Computed values

* Ge2BiSbSe5 (R3m, rhombohedral): r2SCAN+rVV10 (remark: doubtful: it includes the strain energy of another functional's geometry) formation energy -0.25 eV per atom
* InAs (P6_3mc, hexagonal), on the lattice of InSb: PET-OMAD-S (machine-learned potential) (remark: without LO-TO splitting) highest zone-center phonon 161 cm⁻¹; vs observed: unstrained InAs (zinc blende, F-43m): highest zone-centre phonon = 217.3 cm⁻¹ (300 K, Raman)
* ordered Ge0.25Si0.75 (Cm, monoclinic), +1% uniaxial strain along [001]: PBE0 calculated band gap 1.60 eV
* GaInNSb (R3m, rhombohedral): PET-OMat-S (machine-learned potential) elastic constant C44 20.04 GPa
* HfGe4SiN8 (R3m), +1.6% biaxial strain in the (10-10) plane: PBEsol energy relative to the unstrained cell 6.994 meV/atom, mean in-plane stress, positive in tension 6.775 GPa
* Ir3NiSi4 (R3): PBE formation energy -0.54 eV per atom
* MgSiO3 (R32, rhombohedral): PBE+D3(BJ) electron effective mass 0.38 electron masses
* CuNi2Ti (Fm-3m, cubic): PET-OMat-S (machine-learned potential) (remark: without LO-TO splitting) highest zone-center phonon 253 cm⁻¹
* ordered Sn0.5Si0.5O2 (F-43m, cubic): PBE (remark: without LO-TO splitting) highest zone-center phonon 1061 cm⁻¹
* PbCdTe2 (R3m, rhombohedral): PW91 formation energy -0.29 eV per atom
* rock-salt ScN (Fm-3m, cubic), +1.2% biaxial strain in the (001) plane: PBE volume 11.6 Å³ per atom; vs observed: unstrained ScN (Fm-3m): volume = 11.46 Å³/atom (diffraction)
* AlNaK2As2 (Ibam, orthorhombic): PBE lattice constant a 6.808 Å, lattice constant b 15.11 Å, lattice constant c 6.522 Å, density 2.752 g/cm³, mean distance to the nearest neighbour 2.892 Å; vs observed: density = 2.85 g/cm³ (orthorhombic, X-ray density)